First-principles data

DFT (PBE) gives Al$_{2}$LaO$_{6}$Y in No. 121 a volume of 10.7 Å³ per atom.
DFT (LDA) predicts that F$_{2}$Sn in No. 225 has a volume of 15.6 Å³ per atom. When F2Sn (P212121) is measured, the volume is 18.11 Å³/atom (diffraction).
PET-OMat-S (machine-learned potential) gives GeNiPtSi in No. 4 (biaxially strained by +1% in the (100) plane) a volume of 14.5 Å³ per atom.
EAM (force field) gives AlMo$_{6}$Pt in No. 200 (-3% strain applied along the [110] axis) a volume of 16.0 Å³ per atom.
SevenNet-l3i5 (machine-learned potential) gives GeH$_{2}$O$_{4}$Sr in No. 122 a volume of 11.7 Å³ per atom.
MACE-MPA-0 (machine-learned potential) predicts that O$_{3}$W in No. 221 (+2% strain applied along the [001] axis) has a volume of 14.6 Å³ per atom. Experiment gives unstrained O3W (P21/c) a volume of 13.22 Å³/atom (diffraction).
DFT (PBEsol) predicts that Ge3Si3N8 in R3 (-1.6% biaxial strain in the (10-10) plane) has a volume of 10.2 Å³ per atom.
DFT (LDA) predicts that Ge2Si3 in R-3m (+3% biaxial strain in the (11-20) plane) has a volume of 21.4 Å³ per atom.
DFT (r2SCAN) predicts that IrRu$_{5}$ in No. 155 (-3% strain applied along the [11$\bar{2}$0] axis) has a volume of 13.5 Å³ per atom.
DFT (PBE) gives Fe$_{2}$PbTi$_{2}$ in No. 127 a volume of 16.0 Å³ per atom.
GFN1-xTB (tight binding) predicts that AlAs has a volume of 21.7 Å³ per atom. Experiment gives it a volume of 22.67 Å³/atom (diffraction).
DFT (r2SCAN) predicts that CsKCl2 in Cmcm has a volume of 35.9 Å³ per atom.
PET-OMat-S+D3(BJ) (machine-learned potential) predicts that S$_{3}$Se$_{3}$Sn$_{2}$Ti in No. 156 (biaxially strained by +1.6% in the (0001) plane) has a volume of 23.2 Å³ per atom.
DFT (PBE) predicts that SSeSn$_{2}$ in No. 166 (biaxially strained by -0.5% in the (11$\bar{2}$0) plane) has a volume of 26.7 Å³ per atom.
DFT (LDA) gives GaGe$_{2}$SbTe$_{5}$ in No. 156 a volume of 27.2 Å³ per atom.
PBEsol+D3(BJ) gives CdHgSeTe in No. 25 (biaxially strained by -3% in the (010) plane) a volume of 29.6 Å³ per atom.
PET-MAD-S 1.6+D3(BJ) (machine-learned potential) gives 4H-SZn (biaxially strained by -1.5% in the (0001) plane) a volume of 18.9 Å³ per atom. Experiment gives unstrained SZn (4-layer polytype, P63mc) a volume of 19.81 Å³/atom (diffraction).
DFT (PBE) predicts that AlSc$_{3}$Si in No. 221 has a volume of 24.6 Å³ per atom.
GFN1-xTB (tight binding) gives 3R-MoSSe (remark: doubtful: it relaxed to a cell whose proportions differ from the given one's by over 8%) a volume of 18.8 Å³ per atom.
DFT (PBE) gives AgAsBa in No. 194 (+0.75% strain applied along the [0001] axis) a volume of 28.6 Å³ per atom. In the lab, unstrained AgAsBa (P63/mmc) shows a volume of 27.32 Å³/atom (diffraction).
PBEsol+D3(BJ) gives wurtzite BeO in P63mc (+1.6% uniaxial strain along [0001]) a volume of 6.9 Å³ per atom. When unstrained BeO (P63mc) is measured, the volume is 6.90 Å³/atom (diffraction).
MACE-MPA-0 (machine-learned potential) predicts that AlIn3Sb2Bi2 in Fmm2 (-2% uniaxial strain along [010]) (remark: doubtful: it relaxed to a cell whose proportions differ from the given one's by over 8%) has a volume of 32.0 Å³ per atom.
DFT (PBE) gives olivine FeLiO$_{4}$P (biaxially strained by +1.6% in the (100) plane) (remark: not the ground state) a volume of 10.8 Å³ per atom. As measured, unstrained FeLiO4P (Pnma) has a volume of 10.39 Å³/atom (293 K, diffraction).
PET-OMAD-S (machine-learned potential) predicts that As$_{4}$BIn$_{3}$ in No. 160 has a volume of 24.5 Å³ per atom.